First-principles data

SnN3 in R-3m, rhombohedral was studied in r²SCAN, where its lowest q = 0 optical phonon frequency ν_opt (minus sign if imaginary) equals 113.2 1/cm.
Measurements on unstrained ZnS (sphalerite, F-43m) find a density of 4 g/cm³ (specific gravity). Within PBEsol, zinc-blende ZnS in F-43m (-1% uniaxial strain along [110]) is found to have a D_calc of 4.239 g/cc, an average nearest-neighbour interatomic distance of 2.313 angstrom, a shortest center-to-vertex distance in the S coordination polyhedron of 2.313 angstrom and a longest center-to-vertex distance in the S coordination polyhedron of 2.316 angstrom.
When Mg2Ge (Fm-3m) at ambient pressure is measured, the smallest direct gap is 1.64 eV. Within LDA (VWN), antifluorite Mg2Ge in Fm-3m (at 1.5 GPa) (remark: doubtful: the gap is so narrow that the bands may be crossed or inverted) is found to have a calculated direct band gap of 1.115 eV.
When Sr2ZnN2 (I4/mmm) at ambient pressure is measured, the volume is 19.24 Å³/atom (diffraction). Sr2ZnN2 in I4/mmm, tetragonal (under 10 GPa pressure) was studied in PET-OMat-S (machine-learned potential), where its atomic volume equals 17 Å3/atom.
Within PBEsol, Ir3Cu in P-6m2 is found to have an E_form of 0.1 eV per atom.
When Rh (Fm-3m) at ambient pressure is measured, the C44 is 184 GPa (single crystal), the Poisson's ratio is 0.27, the longitudinal speed of sound is 6.194 km/s (298 K), the transverse speed of sound is 3.64 km/s and the Debye temperature is 512 K (compiled low-temperature limit). Rh (under 5 GPa pressure) was studied in PBEsol, where its c44 equals 225.6 GPa, its polycrystalline Poisson's ratio ν (Hill average) equals 0.259, its vL (polycrystal) equals 6.663 km/s, its transverse wave speed cT in a polycrystalline solid equals 3.799 km/s and its elastic-constant Debye temperature TD equals 530.3 K.
Within PET-OMat-S (machine-learned potential), B2 CuPd in Pm-3m, cubic is found to have a Hill shear modulus of 44.30 GPa, a Young's modulus (Voigt–Reuss–Hill average) of 121.0 GPa, a c11 of 168.8 GPa, a c12 of 141.5 GPa, a c44 of 92.00 GPa and a polycrystalline Poisson's ratio ν (Hill average) of 0.366.
marcasite-type FeSe2 (under 2 GPa pressure) was studied in PBEsol (remark: without LO-TO splitting), where its top zone-centre optical mode equals 335 1/cm.
Sc3PbS4 in Pm-3m, cubic was studied in PBEsol, where its density of states within about 0.4 eV of the Fermi energy equals 0.527 states/eV per atom, its Hill shear modulus equals 47.68 GPa, its Young's modulus (Voigt–Reuss–Hill average) equals 121.5 GPa, its Γ-point frequency of the computational cell's topmost phonon branch equals 283.1 1/cm, its polycrystalline Poisson's ratio ν (Hill average) equals 0.274 and its vL (polycrystal) equals 5.513 km/s.
In the lab, TiCl2 (P-3m1) shows a density of 3.13 g/cm³ (298 K). TiCl2 in Fm-3m, cubic was studied in r²SCAN, where its D_calc equals 3.203 g/cc, its average nearest-neighbour interatomic distance equals 2.714 angstrom, its lattice parameter a equals 6.269 angstrom and its mean distance between the chlorine site and the 10 closest atoms equals 2.966 angstrom.
ordered Hf0.25Zr0.75N in P4/mmm, tetragonal was studied in PBEsol (remark: without LO-TO splitting), where its top zone-centre optical mode equals 529 1/cm.
wurtzite MgSe in P63mc, hexagonal was studied in PBEsol (remark: without LO-TO splitting), where its top zone-centre optical mode equals 289 1/cm.
Within PET-MAD-S 1.6 (machine-learned potential), CaAl2Si2-type BaMg2As2 in P-3m1 is found to have an E_form of -1.2 eV per atom.
Measurements on unstrained GaAs (F-43m) find a volume of 22.59 Å³/atom (diffraction). GaAs ((001) biaxial strain, ε = +1.2%) was studied in PBEsol, where its atomic volume equals 23 Å3/atom.
Within EAM (force field), B2 CoAl ((001) biaxial strain, ε = -1%) is found to have an E_strained − E_unstrained of 0.175 meV/atom and a mean in-plane stress σ∥ (positive = tensile) of -0.005 GPa.
Measurements on In (A6, I4/mmm) find a density of 7.31 g/cm³ (298 K). Within PBEsol, bcc In is found to have a lattice parameter a of 3.727 angstrom, a D_calc of 7.363 g/cc, an average nearest-neighbour interatomic distance of 3.228 angstrom and an average distance d_avg from In to the 8 nearest atoms of 3.228 angstrom.
Experiment gives Ag3In (Pm-3m) a volume of 17.79 Å³/atom (diffraction). alpha′-Ag3In was studied in LDA, where its atomic volume equals 17 Å3/atom.
WPtGe2 in Fm-3m, cubic was studied in PET-MAD-S 1.6 (machine-learned potential), where its compression modulus equals 208 GPa.
As measured, unstrained NaBr (NaCl structure, Fm-3m) has a band gap of 7.5 eV (approximate value). Within HSE06, NaCl-type NaBr ((110) biaxial strain, ε = -1.5%) is found to have a calculated direct band gap of 5.286 eV.
Within r²SCAN, rock-salt YS in Fm-3m, cubic (uniaxial strain ε = +2% along [110]) is found to have a resistivity ρ at 300 K of 27 μΩ cm.
When BP (F-43m) is measured, the band gap is 2.0 eV (298 K). zinc-blende BP in F-43m was studied in HSE06, where its calculated VBM–CBM gap equals 2.0 eV.
Within PBEsol, YTiSn in P4/nmm, tetragonal (same cell size and shape as YTiGe) is found to have a resistivity ρ at 300 K of 49 μΩ cm.
Within LDA, InAlSb2 in P-4m2 is found to have an atomic volume of 31 Å3/atom.
As measured, unstrained CdTe (cubic, F-43m) has a band gap of 1.44 eV (direct). CdTe ((110) in-plane biaxial strain of -1.5%, no out-of-plane cell relaxation) was studied in HSE06, where its calculated direct band gap equals 1.395 eV.